Computed values

Task: estimate the PET-OMat-S (machine-learned potential) result for VO2 in I41/amd.
Answer: V/N 11.4 Å^3/atom
In experiments on VO2 (P21/c), the volume is 9.79 Å³/atom (diffraction).

Q: What does MACE-MPA-0 (machine-learned potential) give for HfTi5N6 in P-1 ((100) biaxial strain, ε = -1.2%)?
A: The V/N is 9.8 Å^3/atom.